First-principles data

Al₃InO₆ [R3], (101̄0)-plane biaxial strain: +1.5% by PET-MAD-S 1.6+D3(BJ) (machine-learned potential) → volume 9.5 A^3/atom
CrNbF6 [I4/mmm], +4.5% biaxial strain in the (001) plane by r²SCAN → volume 18.3 A^3/atom; vs observed: unstrained CrNbF6 (I4/mmm): volume = 16.22 Å³/atom (293 K, diffraction)
ZnSn₃O₄ [Fmm2] by LDA → volume 16.4 A^3/atom
rutile-type RhO₂, uniaxial strain ε = +2.25% along [110] by PBEsol → volume 10.4 A^3/atom